DFT results

Q: What does PET-OMat-S (machine-learned potential) give for Si2N2O in Cmc21 (-3% biaxial strain in the (010) plane, other dimensions held)?
A: The E_strained − E_unstrained is 23.67 meV/atom and the mean in-plane normal stress in the tension-positive convention is -10.45 GPa.

Task: estimate the DFT (PBEsol) result for CuAuBrI in Pmm2 (at 6 GPa).
Answer: calculated energy band gap 0.0 eV

Task: estimate the PET-MAD-S 1.6 (machine-learned potential) result for Mg6S3Se2Te in P3m1.
Answer: frequency of the lowest Γ-point optical mode (negative values denote imaginary frequencies) 33.39 cm⁻¹

Task: estimate the DFT (PBEsol) result for Mg6S4TeSe in R3.
Answer: average electron effective mass 0.23 m_0

Task: estimate the DFT (PBE) result for Cu3TeS3Cl in R3m (-1.6% equibiaxial strain in (10-10)).
Answer: frequency of the lowest Γ-point optical mode (negative values denote imaginary frequencies) 53.27 cm⁻¹

Q: What does DFT (PBE) give for wurtzite ZnTe in P6_3mc (remark: without LO-TO splitting)?
A: The highest phonon wavenumber at q = 0 (without LO–TO splitting) is 170 cm⁻¹.
As measured, ZnTe (zinc blende, F-43m) has a highest zone-centre phonon of 177 cm⁻¹ (single crystal, 300 K, off-resonance Raman).

Q: What does DFT-LDA give for CdSn3O4 in Cm?
A: The calculated energy band gap is 0.8 eV.

Task: estimate the r²SCAN+D3(BJ) result for InGaSeTe in R3m.
Answer: mean atomic volume 30 Å^3/atom

Task: estimate the PBE+D3 result for cubic BaF2 in Fm-3m (+0.8% axial strain in the [111] direction).
Answer: mean atomic volume 20 Å^3/atom
Experimentally, unstrained BaF2 (Fm-3m) has a volume of 19.86 Å³/atom (diffraction).

Task: estimate the DFT (PBEsol) result for Mg3Zr2O7 in I4/mmm.
Answer: mean atomic volume 13 Å^3/atom

Q: What does DFT (PBEsol) give for Pt2SiO4 in Fd-3m (fixed Ni2SiO4 cell)?
A: The mean density of states in a window of roughly ±0.4 eV centred on EF is 0.696 states/eV per atom.

Task: estimate the DFT (PBE) result for MnFeCo3Ni3 in P4mm (fixed MnFePd3Ni3 cell).
Answer: net magnetization 1.7 μB per atom

Task: estimate the DFT (PBEsol) result for Sb2FeGaO6 in R3 ((0001) in-plane biaxial strain of -3%, no out-of-plane cell relaxation).
Answer: average electron effective mass 4.57 m_0

Task: estimate the DFT (r2SCAN) result for a sheet of Ga2TeSe (+0.5% biaxial strain in its plane) (remark: doubtful).
Answer: conduction band minimum below the vacuum level 4.1 eV

Q: What does PBE+D3(BJ) give for WVS2Se2 in P3m1?
A: The cell length a is 3.215 Å, the c lattice constant is 12.19 Å, the calculated density is 6.956 g/cc, the mean nearest-neighbour distance is 2.418 Å, the distance from selenium to the closest atom in its first coordination shell is 2.485 Å and the maximum first-shell Se–neighbour separation r_max is 2.533 Å.

Q: What does PET-OMat-S (machine-learned potential) give for NbVN2 in Pmm2?
A: The isotropic shear modulus μ (Hill approximation) is 224.5 GPa and the polycrystalline Young's modulus (Hill) is 547.2 GPa.